First-principles data

Y2GaAlC in P4/mmm by DFT (PBEsol) (remark: without LO-TO splitting) -> top zone-centre optical mode 829 cm-1
Zn$_4$LuMg$_2$ in I4/mmm by DFT (PBEsol) (remark: without LO-TO splitting) -> top zone-centre optical mode 405 cm-1
GaIn$_2$PAs$_2$ in I$\bar{4}$m2 by DFT (PBEsol) (remark: without LO-TO splitting) -> top zone-centre optical mode 312 cm-1
AgZr$_2$Hf in P4/mmm by PET-OMat-S (machine-learned potential) (remark: without LO-TO splitting) -> top zone-centre optical mode 180 cm-1
Al$_5$NiHf in P4/mmm by DFT (PBEsol) (remark: without LO-TO splitting) -> top zone-centre optical mode 375 cm-1
L12 AgCu3 in Pm-3m by EAM (force field) (remark: without LO-TO splitting) -> top zone-centre optical mode 226 cm-1
Pb$_3$Mg$_2$ in R$\bar{3}$m, +2.4% [0001]/[11$\bar{2}$0] shear strain by EAM (force field) (remark: doubtful: it relaxed to a cell whose proportions differ from the given one's by over 8%; without LO-TO splitting) -> top zone-centre optical mode 188 cm-1
Ga6Se5S in P3m1, +2.4% uniaxial strain along [1-100] by HSE06+D3(BJ) (remark: without LO-TO splitting) -> top zone-centre optical mode 334 cm-1
CoEuGe$_3$ in I4mm by r2SCAN meta-GGA (remark: without LO-TO splitting) -> top zone-centre optical mode 290 cm-1
GaTi$_5$ in Cmmm, uniaxially strained by +3% along [001] by SevenNet-0 (machine-learned potential) (remark: doubtful: it relaxed to a cell whose proportions differ from the given one's by over 8%; without LO-TO splitting) -> top zone-centre optical mode 178 cm-1
GaInNa$_2$Se$_4$ in I$\bar{4}$ by PET-OMAD-S (machine-learned potential) (remark: without LO-TO splitting) -> top zone-centre optical mode 246 cm-1
GaInAsSb in R3m by r2SCAN meta-GGA (remark: without LO-TO splitting) -> top zone-centre optical mode 221 cm-1
Co$_4$TiSc in F$\bar{4}$3m by r2SCAN meta-GGA (remark: without LO-TO splitting) -> top zone-centre optical mode 350 cm-1
CrVB$_2$ in Amm2, under 2.5 GPa by PET-MAD-S 1.6 (machine-learned potential) (remark: without LO-TO splitting) -> top zone-centre optical mode 796 cm-1
L11-ordered CuAu by PET-OMAD-S (machine-learned potential) (remark: without LO-TO splitting) -> top zone-centre optical mode 218 cm-1
Mg2CdHgZn2Te6 in P2, -1.2% biaxial strain in the (001) plane by r2SCAN meta-GGA (remark: without LO-TO splitting) -> top zone-centre optical mode 271 cm-1
InAl5 in P4/mmm by HSE06 hybrid DFT (remark: without LO-TO splitting) -> top zone-centre optical mode 312 cm-1
PbPdF$_6$ in R$\bar{3}$ by r2SCAN meta-GGA (remark: without LO-TO splitting) -> top zone-centre optical mode 560 cm-1
InZnCsF$_6$ in P312 by SevenNet-l3i5 (machine-learned potential) (remark: without LO-TO splitting) -> top zone-centre optical mode 440 cm-1
ZrSSe in P2$_1$/m, under biaxial strain of +1.5% in the (100) plane by DFT-LDA (remark: without LO-TO splitting) -> top zone-centre optical mode 309 cm-1
half-Heusler CoTiSb in F$\bar{4}$3m, under biaxial strain of +0.8% in the (001) plane by DFT (PBEsol) (remark: without LO-TO splitting) -> top zone-centre optical mode 262 cm-1 [observed: unstrained CoTiSb (half-Heusler, F-43m): highest zone-centre phonon 264 cm⁻¹ (300 K, Raman spectroscopy)]
Cu3Au-type Pt$_3$Ni by EAM (force field) (remark: without LO-TO splitting) -> top zone-centre optical mode 200 cm-1
L12 AlPt$_3$ by DFT-LDA (remark: without LO-TO splitting) -> top zone-centre optical mode 236 cm-1
tetragonal WCaO$_4$ by r2SCAN meta-GGA (remark: without LO-TO splitting) -> top zone-centre optical mode 925 cm-1 [observed: highest zone-centre phonon 910 cm⁻¹ (spontaneous Raman)]